Calculated properties

O8 Pb1 Ru3 (Cmmm) was studied in DFT-PBEsol, where its cell volume per atom equals 12 Å^3/atom.

Within PW91, Al2 Co1 Rh1 (C2/m) (remark: not the ground state) is found to have a ΔEf of -0.5 eV atom⁻¹.

Br2 Cd1 Cl2 Hg1 (P21/m) (P21/m order with 0% unlike pairs) was studied in HSEsol, where its computed bandgap equals 3.1 eV.

ordered WS1.5Se0.5 (P3m1) (-2.4% biaxial strain in the (0001) plane) was studied in GFN1-xTB (tight binding), where its cell volume per atom equals 17 Å^3/atom.

ordered Sn0.5Si0.5O2 (C2221) (+2% biaxial strain in the (001) plane) was studied in HSE06@PBE, where its computed smallest valence-to-conduction band gap at the same k-point equals 4.876 eV.

Within DFT-r2SCAN, Cl3 Cs1 Mn1 (R-3m) (remark: not the ground state) is found to have a maximum site-projected spin moment of 4.519 μ_B.

Al3 As1 Ga1 P3 (R3m) (+3% uniaxial strain along [0001], other dimensions held) was studied in DFT-PBEsol, where its computed bandgap equals 1.2 eV.

Within DFT-PBEsol, CoNiB (Fmmm) (at 8 GPa) is found to have a cell parameter a of 4.109 angstrom, a b of 6.884 angstrom, a cell length c of 6.928 angstrom, a crystal density of 8.706 g cm⁻³, an avg. NN distance rNN of 2.079 angstrom and a smallest first-neighbour distance of boron of 2.055 angstrom.

Within WC, 18R-ZnS is found to have a mh* (harmonic average over directions) of 0.398 mₑ. In experiments on ZnS (phase not stated), the hole mass is 0.57 m_e (average weighted mass).

Ge1 Sc4 Te7 (P-3m1) was studied in DFT-r2SCAN, where its mh* (harmonic average over directions) equals 0.408 mₑ.

Within PBE+D3(BJ), NbO2 (P-3m1) is found to have a mean density of states in a window of roughly ±0.2 eV centred on EF of 0.934 states/eV per atom and an average electron speed at the Fermi level of 2.357 10⁵ m/s.

Within TPSS, Fe3N (P6322) (+2% biaxial strain in the (11-20) plane) is found to have a mean density of states in a window of roughly ±0.2 eV centred on EF of 0.764 states/eV per atom, a spin polarization near EF of -45.32 % and a maximum site-projected spin moment of 2.131 μ_B. When unstrained Fe3N (P6322) is measured, the ordered moment is 2.2 μB (powder, for Fe, 4.2 K, time-of-flight neutron diffraction).

Mn1 Se2 Zn1 (C2/m) (+2% biaxial strain in the (001) plane, other dimensions held) was studied in PET-OMat-S (machine-learned potential), where its energy relative to the unstrained structure equals 6.870 meV/atom and its average of the two in-plane principal stresses (tension taken as positive) equals 2.625 GPa.

tetragonal BaTiO3 (+1% uniaxial strain along [100], other dimensions held) was studied in DFT-PBE (remark: doubtful), where its mh* (harmonic average over directions) equals 1.281 mₑ.

Within GFN1-xTB (tight binding), SnSi2 (I4/mmm) is found to have a cell volume per atom of 17 Å^3/atom.

Within DFT-PBEsol, Lu2 O4 Zn1 (I4/mmm) (on the lattice of ZnLa2O4) (remark: doubtful: the gap is so narrow that the bands may be inverted) is found to have an electron band mass of 0.28 mₑ.